Computed values

Q: What does PBE give for PbSi7C8 (space group P3m1, No. 156) (-3% uniaxial deformation along [0001])?
A: The average volume per atom is 11.1 Å3/atom.

Q: What does PBE give for Pd3Pt3Si2 (space group Pmmm)?
A: The electronic DOS in a window of about ±0.2 eV centered on the Fermi energy is 0.318 states/eV per atom.

Task: estimate the PBE result for InAlO3 (space group R32, No. 155) ((11-20) in-plane biaxial strain of -0.75%).
Answer: strain along the (11-20) plane normal 0.605 %

Task: estimate the PET-OMat-S (machine-learned potential) result for GeSi7C8 (space group P3m1).
Answer: lowest zone-centre optic mode frequency (negative when imaginary) 94.94 cm⁻¹

In the lab, unstrained WSi2 (I4/mmm) shows a volume of 13.48 Å³/atom (diffraction).
Q: What does MACE-MPA-0 (machine-learned potential) give for tetragonal tungsten silicide (space group I4/mmm, No. 139) ((001) in-plane biaxial strain of -1%)?
A: The average volume per atom is 13.3 Å3/atom.

Q: What does rSCAN give for Sc2PbSnO6 (space group R-3, No. 148)?
A: The E_form is -2.63 eV per atom.

Q: What does PBEsol give for Al6NP2As3 (space group P3m1, No. 156)?
A: The average volume per atom is 19.8 Å3/atom.

Q: What does PBEsol give for ordered PtNiGe0.5Si1.5 (space group Pm, No. 6) ((100) plane strained biaxially by +1.6%, remaining dimensions unchanged) (remark: doubtful)?
A: The strain energy is 8.231 meV per atom.